First-principles data

triclinic InGa2Sb3As2P4 [P1], in the unit cell of InGa2Al3As2P4 by DFT (PBEsol) → electronic DOS in a window of about ±0.4 eV centered on the Fermi energy 0.382 states/eV per atom
monoclinic W2TiRuO8 [P2/m], (001) in-plane biaxial strain of +2% by DFT (PBEsol) → electronic DOS in a window of about ±0.4 eV centered on the Fermi energy 0.455 states/eV per atom, strain-induced change in total energy 6.425 meV/atom, mean in-plane stress σ∥ (positive = tensile) 4.685 GPa
SiTi3Se8 [P-4m2], at 1 GPa by DFT (r2SCAN) → electronic DOS in a window of about ±0.4 eV centered on the Fermi energy 0.251 states/eV per atom
orthorhombic SbB2N3 [Cmcm] by PBE+D2 → electronic DOS in a window of about ±0.4 eV centered on the Fermi energy 0.293 states/eV per atom
monoclinic AuAlSb4O12 [P2/m] by AM05 (remark: doubtful) → electronic DOS in a window of about ±0.4 eV centered on the Fermi energy 0.098 states/eV per atom
tetragonal TiTaNbRu9 [P4mm] by DFT (r2SCAN) → electronic DOS in a window of about ±0.4 eV centered on the Fermi energy 1.119 states/eV per atom
trigonal VGe2Sb [P3m1], under an applied pressure of 4 GPa by r²SCAN+rVV10 → electronic DOS in a window of about ±0.4 eV centered on the Fermi energy 0.590 states/eV per atom
monoclinic ordered W0.75Mo0.25Si2 [P2/m] by DFT (PBEsol) → electronic DOS in a window of about ±0.4 eV centered on the Fermi energy 0.128 states/eV per atom
Ga5AlN4P2 [P3m1], -1.5% biaxial strain in the (0001) plane by DFT (PBEsol) → electronic DOS in a window of about ±0.4 eV centered on the Fermi energy 0.077 states/eV per atom
hexagonal CoPt [P63/mmc], ferromagnetic (0001) planes stacked antiferromagnetically by TPSS → electronic DOS in a window of about ±0.4 eV centered on the Fermi energy 1.419 states/eV per atom, highest spin magnetic moment among all atomic sites 1.787 μB [experiment: CoPt (P4/mmm): ordered moment 1.7 μB (for Co, on a powder)]
trigonal Ta4MoS8 [P-3m1], uniaxial strain ∥ [0001]: +2.25% by PBE+D3(BJ) → electronic DOS in a window of about ±0.4 eV centered on the Fermi energy 0.487 states/eV per atom, strain-induced change in total energy 1.632 meV/atom, applied uniaxial stress (σ > 0 for tension) 1.388 GPa
orthorhombic Mn2FeNi9 [Cmmm], (001) in-plane biaxial strain of +2% by DFT (PBEsol) → electronic DOS in a window of about ±0.4 eV centered on the Fermi energy 0.871 states/eV per atom, spin polarization near EF -13.73 %, highest spin magnetic moment among all atomic sites 3.141 μB, strain-induced change in total energy 6.063 meV/atom, mean in-plane stress σ∥ (positive = tensile) 4.723 GPa
MnP-type NiGe by RPBE → electronic DOS in a window of about ±0.4 eV centered on the Fermi energy 0.355 states/eV per atom
rhombohedral CdMnSSe [R3m] by DFT (PBEsol) → electronic DOS in a window of about ±0.4 eV centered on the Fermi energy 0.180 states/eV per atom, highest spin magnetic moment among all atomic sites 4.133 μB
Ti2CoPtSi2 [P21/m], +3.6% uniaxial strain along [100], other dimensions held by DFT (PBE) → electronic DOS in a window of about ±0.4 eV centered on the Fermi energy 0.663 states/eV per atom
orthorhombic CdCuB4H16 [Cmm2] by WC → electronic DOS in a window of about ±0.4 eV centered on the Fermi energy 0.145 states/eV per atom